DFT results

When Al4 As3 N1 (P-43m, no. 215) is calculated with SevenNet-l3i5 (machine-learned potential), the volume is 19 Å³/atom.
We ran PBE on Ge1 Hf1 O8 Si2 (P1, no. 1) and found that its volume is 10 Å³/atom.
When Cu6 In1 Sn1 (P4/mmm, no. 123) ((001) in-plane biaxial strain of -0.5%) is calculated with PET-OMAD-S (machine-learned potential), the volume is 14 Å³/atom.
We ran MACE-MPA-0 (machine-learned potential) on Al1 Co3 (P-3m1, no. 164) (-3% strain applied along the [11-20] axis) and found that its volume is 12 Å³/atom.
When Ge1 Si1 (C2/m, no. 12) ((100) in-plane biaxial strain of +1.5%) is calculated with PBE, the volume is 23 Å³/atom.
When Mo1 S4 Ta1 (P-6m2, no. 187) is calculated with LDA, the volume is 17 Å³/atom.
When Ga5AlAs6 (P3m1) (+1.6% uniaxial strain along [1-100]) is calculated with PBE, the volume is 24 Å³/atom.
We ran PBEsol on O2 Sc2 Se1 (I4/mmm, no. 139) (under 3 GPa pressure) and found that its volume is 14 Å³/atom.
When Mo1 Ru6 Ti1 (P-6m2, no. 187) ((11-20) in-plane biaxial strain of -0.8%) is calculated with PBEsol, the volume is 14 Å³/atom.
We ran PBE on FeB-type titanium monosilicide (Pnma, no. 62) and found that its volume is 15 Å³/atom.
When rock-salt MgS (Fm-3m) is calculated with PBE, the volume is 18 Å³/atom. As measured, it has a volume of 17.61 Å³/atom (diffraction).
We ran PBEsol on Pb1 S2 Sn1 (R-3m, no. 166) and found that its volume is 25 Å³/atom.
When Cs1 Ga1 O1 Se1 (Pmm2, no. 25) (under 1 GPa pressure) is calculated with PBEsol, the volume is 24 Å³/atom.
We ran LDA on Si2GeC (P-4m2) (+1.6% uniaxial strain along [110]) and found that its volume is 15 Å³/atom.
When O8 Sc1 Ta2 Y1 (P2, no. 3) (+1.6% strain applied along the [010] axis) is calculated with MACE-MPA-0 (machine-learned potential), the volume is 13 Å³/atom.
When Hg2 Mg2 Se1 Te3 (Pm, no. 6) is calculated with PBEsol, the volume is 32 Å³/atom.